DFT results

EuB6 (europium hexaboride) [Pm-3m, No. 221] by BEEF-vdW → B0 150 GPa; vs observed: bulk modulus = 167 GPa (single crystal, 200 K, ultrasonic)
bcc elemental iron [Im-3m, No. 229] by r²SCAN, Reuss's bound at 300 K → B0 168 GPa; vs observed: bulk modulus = 168 GPa (α, 300 K)
3C-carborundum [F-43m, No. 216] by AM05 → B0 221 GPa; vs observed: bulk modulus = 221 GPa (zinc-blende (B3, 3C), powder, 300 K, in situ synchrotron XRD)
hcp elemental thallium by vdW-DF3-opt2 → B0 32 GPa; vs observed: bulk modulus = 37.53 GPa (isothermal)
A15 trichromium silicide by BEEF-vdW → B0 246 GPa
ferroelectric lithium metaniobate [R3c, No. 161] by vdW-DF3-opt2 → B0 117 GPa; vs observed: bulk modulus = 112 GPa
α-stannous selenide by HSEsol, Reuss's bound, as under hydrostatic pressure → B0 33 GPa; vs observed: bulk modulus = 31.1 GPa (alpha-SnSe, GeS type, orthorhombic Pnma, synchrotron powder XRD in DAC)
PbFeO(BO3) [Pnma, No. 62] by BLYP → B0 41 GPa
Os [P63/mmc] by r2SCAN meta-GGA → B0 433 GPa; vs observed: bulk modulus = 418 GPa (hcp)
cubic yttrium sesquioxide [Ia-3, No. 206] by DFT (PBE) → B0 138 GPa; vs observed: bulk modulus = 150 GPa (cubic)
Ca2N [R-3m] by OFR2 → B0 38 GPa; vs observed: bulk modulus = 45 GPa (synchrotron powder XRD in a diamond-anvil cell at room temperature)
rutile germanium(IV) oxide [P42/mnm, No. 136] by revPBE, Reuss's bound, as under hydrostatic pressure → B0 177 GPa; vs observed: bulk modulus = 250 GPa (rutile type)